| compound | symmetry | case | expt. | method | remark | calculated band gap [eV] |
|---|---|---|---|---|---|---|
| LiBaAs (lithium barium arsenide) | P63/mmc, #194 | - | - | r2SCAN+D3(BJ) | - | 1.25 |
| Zn-Zr-Ir-Ni compound ZnZrIrNi | F-43m, #216 | constrained to the MgZrIrNi lattice | - | r2SCAN meta-GGA | - | 0.00 |
| V8Pd | I4/mmm | at 4.5 GPa | - | PBEsol+DMFT | - | 0.00 |
| B2NP | I-42d | +2% uniaxial strain along [100], other dimensions held | - | GFN1-xTB (tight binding) | - | 2.79 |
| GeS2 | P42/nmc, #137 | - | GeS2 (phase not stated): band gap 3.4 eV | HSE06+D3(BJ) | - | 2.36 |
| theta-Al2O3 | - | [100] axis strained uniaxially by +1.6% | unstrained Al2O3 (θ, C2/m): band gap 7.4 eV | DD-PBE0 | - | 7.94 |
| Pb3Se2Te | C2/c, #15 | - | - | PBEsol0 | - | 1.45 |
| C4GeSi3Ta2 | R3m, #160 | at 6 gigapascals | - | HISS | - | 0.00 |
| Cs3O2S2Ta | Imm2, #44 | - | - | DFT (PBEsol) | - | 3.02 |
| In3Ga3P4Sb2 | P3m1 | +3% shear strain between [11-20] and [1-100] | - | r2SCAN+rVV10 | - | 0.00 |
| VPt2Al | Fm-3m | - | - | OFR2 | - | 0.00 |
| Sc-Ru-Al compound Sc5RuAl4 | P4/mmm, #123 | - | - | HSE06 hybrid DFT | - | 0.00 |
| 3R-AgGaO2 | - | [0001] axis strained uniaxially by -2% | unstrained AgGaO2 (α, R-3m): band gap 2.4 eV | HSE06 hybrid DFT | - | 2.16 |
| Ti-Ta-Ni compound Ti2TaNi | P4/mmm, #123 | - | - | r2SCAN+rVV10 | - | 0.00 |
| Ag3AuC4N4S4 | Pm, #6 | - | - | HSE06 hybrid DFT | - | 2.89 |
| Sr-Au-Ag compound SrAu4Ag | F-43m, #216 | - | - | HSE06 hybrid DFT | - | 0.00 |
| CaGa2O7Sb2 | R32, #155 | - | - | evGW0@r2SCAN | - | 5.30 |
| MgZnO2 (magnesium zinc oxide) | P-3m1, #164 | at 20 gigapascals | Mg0.5Zn0.5O (alloy): band gap 4.5 eV (film, metastable solid solution) | PBE0 | - | 5.03 |
| AlClS | P3m1, #156 | - | - | HSE06+D3 | - | 4.95 |
| LiCdPS4 | I-4 | - | - | DFT (PBEsol) | - | 2.71 |
| Ca3AuN | Pm-3m | - | - | optB86b-vdW | - | 0.00 |
| AlAsIn3P2Sb | P1, #1 | - | - | HSE06 hybrid DFT | - | 1.20 |
| GaB4As4Sb | Imm2 | on the lattice of GaB4P4Sb | - | HSE06 hybrid DFT | - | 0.44 |
| Al6AsP2Sb3 | P3m1, #156 | constrained to the Ga6P2AsSb3 lattice | - | HSE06 hybrid DFT | - | 0.96 |
| Ti2ZrN3 (titanium zirconium nitride) | I4/mmm, #139 | - | - | DFT (PBEsol) | - | 0.00 |
| Sc-Pd-Au compound Sc2PdAu3 | P4mm, #99 | - | - | HSE06 hybrid DFT | - | 0.00 |
| CoO6P2 | P-31m, #162 | - | - | HSE06 hybrid DFT | not the ground state | 4.82 |
| Zr-V-W compound Zr2VW | R-3m, #166 | - | - | rev-vdW-DF2 | - | 0.00 |
| rhombohedral LaGaO3 | R-3c | - | LaGaO3 (Pnma): band gap 4.4 eV | HSE06 hybrid DFT | - | 5.47 |
| CaSe2 (calcium selenide) | C2/c, #15 | - | - | DFT (PBEsol) | - | 0.16 |
| BLaNRu | P4/nmm, #129 | - | - | HSE06 hybrid DFT | - | 0.00 |
| PdSnS2 | R-3m | - | - | r2SCAN meta-GGA | - | 0.00 |